Simulation summary

| Compound | Symmetry | Case | Theory | Remark | Result | experiment |
|---|---|---|---|---|---|---|
| AlKO2 | Fd-3m, no. 227 | - | PBE | doubtful | hole conductivity effective mass (directional harmonic mean) 1.778 m_0 | - |
| SnBaAu2O4 | P-3m1, no. 164 | - | MACE-MPA-0 (machine-learned potential) | - | atomic volume 19.6 Å³/atom | - |
| Nb2Hf3N5 | R-3m, no. 166 | - | PBE | - | density ρ 11.62 g cm⁻³; average nearest-neighbor distance 2.239 Å; cell parameter a 3.170 Å; unit-cell parameter c 38.97 Å; average of the 6 shortest interatomic distances from the Hf site 2.250 Å | - |
| ScLuCsCAs | P42mc, no. 105 | - | PET-OMat-S (machine-learned potential) | - | atomic volume 31.3 Å³/atom | - |
| AlGa2ScO6 | R3, no. 146 | - | MS2 | - | conduction-band effective mass 0.35 m_0 | - |
| InAgTe2 | P4/mmm, no. 123 | - | r2SCAN | - | atomic volume 27.3 Å³/atom | InAgTe2 (I-42d): volume = 33.02 Å³/atom (diffraction) |
| TaFeSe4 | - | 2D sheet, +2.4% uniaxial strain along the shortest lattice vector | PBEsol | - | vacuum work function 4.86 eV | - |
| W6C5 | C2/m, no. 12 | - | LDA | - | average of the 5 shortest interatomic distances from the W site 2.172 Å | - |
| ZrSiC2 | P3m1 | - | PBE | - | theoretical min. direct gap 0.816 eV | - |
| Si2CGe | Pmm2, no. 25 | - | PBE | - | cell parameter a 3.451 Å; b 3.583 Å; unit-cell parameter c 5.113 Å; density ρ 3.699 g cm⁻³; average nearest-neighbor distance 2.096 Å | - |
| Ba2CsPCl2 | P-6m2, no. 187 | - | PBEsol+D3(BJ) | - | formation enthalpy -1.80 eV atom⁻¹ | - |
| ordered As2S1.5Se1.5 | - | 2D sheet, -1% in-plane biaxial strain | HSE06@PBE | - | theoretical band gap 1.56 eV | - |